Simulation summary

rhombohedral samarium thallium telluride SmTlTe2 (R-3m) by rMS-RPBEl → magnetic moment per atom 1.3 μB per atom
rhombohedral GaIn4P4As (R3m) by PET-MAD-S 1.6 (machine-learned potential) (remark: without LO-TO splitting) → highest Γ-point phonon frequency 359 cm-1
cubic strontium nickel oxide Sr3NiO (Pm-3m) by r²SCAN → atomic volume 26 Å3/atom
monoclinic Zn4CdSe3Te2 (Cm), under biaxial strain of +1.6% in the (001) plane by HSE06 → effective mass of electrons 0.12 m₀
hexagonal CuCN (P6mm), in the unit cell of AuCN by DD-RSH-CAM → calculated band gap 4.6 eV
trigonal nickel platinum oxide NiPtO4 (P-3m1) by rVV10 (remark: doubtful: the gap is so narrow that the bands may be inverted) → directionally averaged hole effective mass (harmonic mean) 2.333 m₀
hexagonal manganese sulfide MnS (P63/mmc) by r²SCAN (remark: not the ground state; doubtful) → shear modulus (VRH average) 35.30 GPa, isotropic Young's modulus in the Voigt–Reuss–Hill (VRH) scheme 92.98 GPa, elastic modulus C11 137.0 GPa, elastic modulus C12 62.97 GPa, elastic modulus C13 48.07 GPa, elastic modulus C33 169.8 GPa
rhombohedral AgF2H (R-3m), (0001)-plane biaxial strain: +2%, cell clamped out of plane by PBEsol → static dielectric constant κ 8
cubic barium calcium yttrium oxide BaCaY4O8 (F-43m) by HSE06 → crystal density 4.713 g/cm^3, ⟨d_NN⟩ 2.294 Å, lattice parameter along the a axis 9.766 Å, mean Ba-site bond distance (CN = 4) 2.467 Å
Al2GeSe (I-42d), at 4 GPa by r²SCAN → atomic volume 22 Å3/atom
monoclinic titanium palladium telluride TiPdTe4 (Cm) by r2SCAN+rVV10 → heat of formation -0.5 eV atom⁻¹
A15 Nb3Si by HSE12 → calculated band gap 0.0 eV [measured: band gap = 0 eV (a metal, no gap)]
monoclinic H3PSe4 (Cm) by HSE06+D3 → effective mass of electrons 1.27 m₀
trigonal cesium lithium zirconium fluoride CsLiZrF6 (P312) by evGW0@r2SCAN → calculated direct gap E_g,dir 11.08 eV
Sr4CrFeO6 (C2/m), -1.6% uniaxial strain along [001] by HSE06 → maximum site-projected spin moment 3.498 μ_B
monoclinic C3Br5AuClN (P21/m) by rVV10 (remark: doubtful: the cell's symmetry or starting geometry may have kept it from a lower structure) → directionally averaged hole effective mass (harmonic mean) 2.305 m₀
cubic ReNiSn intermetallic (F-43m) by r²SCAN → magnetic moment per atom 1.0 μB per atom
trigonal lanthanum yttrium aluminum oxide LaYAl2O6 (P-3m1) by MACE-MPA-0 (machine-learned potential) → bulk modulus B_0 148 GPa
SnIr3O8 (Immm) by LDA → electronic DOS in a window of about ±0.4 eV centered on the Fermi energy 0.450 states/eV per atom
rhombohedral iron chloride FeCl2 (R-3m) by LDA → magnetic moment per atom 1.3 μB per atom [measured: saturation moment per atom = 1.467 μB (single crystal, in a saturating field, 4.2 K, saturation magnetisation above the metamagnetic transition)]
trigonal barium strontium cobalt oxide BaSrCo4O8 (P-3), uniaxial strain ∥ [0001]: +3% by PBEsol → calculated band gap 0.0 eV
L12 PdCu3 (Pm-3m) by LDA → electronic DOS in a window of about ±0.2 eV centered on the Fermi energy 0.394 states/eV per atom, ⟨v_F⟩ 6.787 10⁵ m/s
CTe2 (P42/mnm), at 1.5 GPa by r2SCAN0 → calculated band gap 1.3 eV
tetragonal Fe3GeO4 (I-42m), under 6 GPa by LDA+U (remark: not the ground state) → magnetic moment per atom 1.5 μB per atom
monoclinic AuInSn intermetallic (C2/m) by r²SCAN (remark: doubtful: it includes the strain energy of another functional's geometry) → heat of formation -0.1 eV atom⁻¹
Co2AlSn2 (P-3m1), +1% biaxial strain in the (10-10) plane by PET-OMAD-S (machine-learned potential) → E_strain 2.180 meV/atom, average of the two in-plane principal stresses (tension taken as positive) 2.178 GPa
rhombohedral HgSiCl6 (R-3) by GW (G0W0@r2SCAN) → calculated band gap 3.3 eV
tetragonal Mn3Ni intermetallic (I4/mmm) by PBEsol+DMFT → maximum long-time d-shell magnetic moment in the paramagnetic phase 1.075 μ_B, instantaneous d-shell moment (maximum over sites) 2.323 μ_B, quasiparticle mass enhancement 2.208
orthorhombic PtAuPb2 intermetallic (Pmma) by r²SCAN → crystal density 14.19 g/cm^3, ⟨d_NN⟩ 2.833 Å, lattice parameter along the a axis 5.773 Å, minimum nearest-neighbour distance for Au 2.854 Å
monoclinic TiNi5 intermetallic (C2/m) by PBEsol → electronic DOS in a window of about ±0.2 eV centered on the Fermi energy 1.050 states/eV per atom, shear modulus (VRH average) 89.95 GPa, isotropic Young's modulus in the Voigt–Reuss–Hill (VRH) scheme 237.4 GPa, relative energy vs. the Cmmm polymorph 13.83 meV/atom, VRH Poisson's ratio 0.320, longitudinal sound velocity v_l (polycrystalline) 6.282 km s⁻¹
rhombohedral magnesium nickel gallium oxide Mg2NiGaO6 (R3), under biaxial strain of +0.5% in the (0001) plane by PBEsol → electronic DOS in a window of about ±0.2 eV centered on the Fermi energy 0.581 states/eV per atom, spin polarisation in the vicinity of the Fermi level -67.80 %, maximum site-projected spin moment 0.229 μ_B, E_strain 0.344 meV/atom, average of the two in-plane principal stresses (tension taken as positive) 1.551 GPa
MoCu3Al6 (P3m1) by mBEEF → calculated band gap 0.0 eV